Computed values

cubic Al1 C1 Mn3 (space group Pm-3m, cubic) / DFT (PBE) / net spin moment: 0.78 μB per atom [experiment: saturation moment per atom = 0.726 μB (powder, 77 K, Faraday balance)]
tetragonal Co1 S1 (space group P4/nmm, tetragonal), on the lattice of FeS / LDA (VWN) / net spin moment: 0.12 μB per atom